DFT results

Calculations on a (100) film of CaPd4In2 (about 8 Å thick (on the ordered crystal's own axes)) with HSE06 hybrid DFT (remark: doubtful) yield an average DOS within approximately ±0.2 eV of the Fermi level of 0.355 states/eV per atom.

Calculations on the point defect W_Pb in rock-salt lead monotelluride (1 of 16 replaced) with PET-OMat-S (machine-learned potential) yield a substitutional energy of 3.78 eV.

With revTPSS, we obtain for the (110) face of magnesium germanium nitride in I-42d, tetragonal (5.0 Å thick film) a calculated lowest direct band-gap energy E_dir of 1.740 eV. As measured, MgGeN2 (Pna21) has a band gap of 4.28 eV (film, optical transmittance).

Calculations on Cd4Hg3ZnS8 in Pm, monoclinic with MS-PBEl (remark: doubtful: it includes the strain energy of another functional's geometry) yield an enthalpy of formation of -0.41 eV atom⁻¹.

Calculations on Sr2Pd4CuSi3 in P-4m2, tetragonal with r2SCAN+rVV10+SOC yield an average DOS within approximately ±0.4 eV of the Fermi level of 0.485 states/eV per atom.

With r2SCAN meta-GGA, we obtain for the point defect V_Ba[0] (site 1 of 2) in NaBa3Ta2O9 in P-3m1, trigonal (30-atom supercell, referenced to the pure elements) (remark: doubtful: a reported test of magnetic order or of stability may not show what is said of it) a defect formation energy of 8.98 eV.

With DFT (PBEsol), we obtain for a two-dimensional crystal of PtV2Se6 in C2/m, monoclinic (1 ML) a magnetic moment per atom of 0.22 μB per atom.

Calculations on the point defect Pt_Ru in Mo2Ru3Ni3 in P-6m2, hexagonal (1 of 9 replaced) with DFT-LDA yield an average DOS within approximately ±0.4 eV of the Fermi level of 0.824 states/eV per atom.

Calculations on the (010) surface of CdZnSSe in Pm (6.0 Å film) with HSE06 hybrid DFT yield a calculated lowest direct band-gap energy E_dir of 3.075 eV. In experiments on Cd0.5Zn0.5S0.5Se0.5 (wurtzite, P63mc), the band gap is 2.43 eV (film, 300 K, optical transmission).

Calculations on a neutral Sc vacancy in MgScNi in P4/mmm (24-atom cell) with r2SCAN meta-GGA yield an average outward breathing displacement of the defect's nearest neighbours of 0.004 Å and a max. displacement of host atoms of 0.373 Å.

Calculations on Pb3Hg3SeTe4S in Cm with DFT (PBEsol) yield an enthalpy of formation of -0.17 eV atom⁻¹.

Calculations on Zr substituting for Hf in Mg2Hf2Pt3 in R-3m (1 in 8) with DFT (PBEsol) yield a substitutional energy of 0.07 eV.

With HSE12s, we obtain for the (10-10) face of YbPdPb in P-62m, hexagonal (20.3 Å thick film) a calculated E_gap of 0.00 eV.

With r2SCAN meta-GGA, we obtain for BeZnS2 in Pmn21 a K_0 of 88 GPa.

With HSE06 hybrid DFT, we obtain for the point defect V_Si[0] in calcium silicon nitride in I-42d, tetragonal (cell size N_atoms = 64) a calculated maximum bandgap in the neighbourhood of the Fermi energy of 2.195 eV, a calculated E_gap (HOMO-LUMO) of 1.591 eV, a cell spin magnetic moment of 4 μ_B and a maximum atom-resolved spin moment of 0.592 μ_B. In the lab, undoped CaSiN2 (orthorhombic, Pbca) shows an optical gap of 4.16 eV (powder, diffuse reflection spectrum).

With r2SCAN meta-GGA, we obtain for Hg substituting for Cu in BaCu2GeSe4 in P3121 (1 in 6) an a-axis lattice constant of 6.544 Å, a c lattice constant of 16.69 Å, an average distance from the impurity site to the 4 nearest atoms of 2.868 Å and a volumetric strain based on volume per atom of 3.603 %.

Calculations on MoMn2Si in C2/m, monoclinic with PBEsol+DMFT yield a calculated E_gap of 0.00 eV.

Calculations on the (010) face of Pd2InSb in P2_1/c, monoclinic (9.4 Å thick film) with DFT-LDA (remark: doubtful) yield an average DOS within approximately ±0.2 eV of the Fermi level of 0.500 states/eV per atom.

Calculations on CeNiAl3Si in Cm with r2SCAN meta-GGA yield a density of 5.027 g/cm3, a mean nearest-neighbor separation of 2.509 Å, an a-axis lattice constant of 15.59 Å, a lattice parameter b of 4.021 Å, a c lattice constant of 6.491 Å and a conventional unit-cell parameter β of 91.40 deg.

Calculations on the point defect Co_i[0] in CoCu3In6 in P3m1, trigonal (cell size N_atoms = 30) with r2SCAN+rVV10 yield an average DOS within approximately ±0.4 eV of the Fermi level of 0.311 states/eV per atom, a spin polarization near the Fermi level of -6.74 %, a cell spin magnetic moment of 2.768 μ_B and a maximum atom-resolved spin moment of 1.479 μ_B.

Calculations on the (101) face of Hf5Te4 in I4/m, tetragonal (10.5 Å thick film) with HSE06 hybrid DFT yield a calculated E_gap of 0.00 eV.

Calculations on a neutral Al vacancy in CaIrGaAl in R3m (52-atom cell, from the pure elements) with HSE06 hybrid DFT (remark: doubtful: it includes the strain energy of another functional's geometry) yield a defect formation energy of 2.58 eV.

Calculations on the (110) face of WPd3Cu2 in P4/mmm, tetragonal (7.8 Å thick film) with DFT (PBEsol) (remark: doubtful) yield an average DOS within approximately ±0.2 eV of the Fermi level of 0.755 states/eV per atom.

With r2SCAN meta-GGA, we obtain for the (110) face of Fe5Co3Pd2 in P4/mmm, tetragonal (7.7 Å thick film) (remark: doubtful) a spin polarization near the Fermi level of -43.98 %.

Calculations on Ga2B5N6P in R3m, rhombohedral with r2SCAN meta-GGA yield an average DOS within approximately ±0.4 eV of the Fermi level of 0.032 states/eV per atom.

Calculations on cubic perovskite cesium cadmium trichloride with r2SCAN meta-GGA yield a calculated maximum bandgap in the neighbourhood of the Fermi energy of 2.457 eV and a calculated E_gap (HOMO-LUMO) of 2.457 eV. As measured, CsCdCl3 (P63/mmc) has an optical gap of 4.75 eV (optical absorption).

Calculations on the point defect Al_In (site 3 of 3) in In3Ga3P2Sb4 in Cm, monoclinic (1 of 9 replaced) with r2SCAN+SOC (remark: doubtful: it includes the strain energy of another functional's geometry) yield a substitutional energy of -0.43 eV.

With MACE-MPA-0 (machine-learned potential), we obtain for CsRb3Ag2PAs in Pm, monoclinic an enthalpy of formation of -0.33 eV atom⁻¹.

Calculations on the (11-20) face of Hf6NO in R-3, rhombohedral (11.0 Å thick film) with r2SCAN+D3(BJ) yield an average DOS within approximately ±0.2 eV of the Fermi level of 0.697 states/eV per atom.

With WC, we obtain for the (100) face of Ta3Al2 in P4/mbm, tetragonal (17.3 Å thick film) (remark: doubtful: it includes the strain energy of another functional's geometry) a specific surface energy of 2.84 J/m^2.

With PBEsol+DMFT, we obtain for FeCo2Pt in P4mm, tetragonal a maximum PM-phase persistent d-shell moment of 2.254 μ_B and a largest instantaneous d-shell magnetic moment of 2.629 μ_B.

With MACE-MPA-0 (machine-learned potential), we obtain for IrIn2O6 in P42/mnm a lowest zone-center optical phonon frequency (negative if imaginary) of 64.08 cm⁻¹.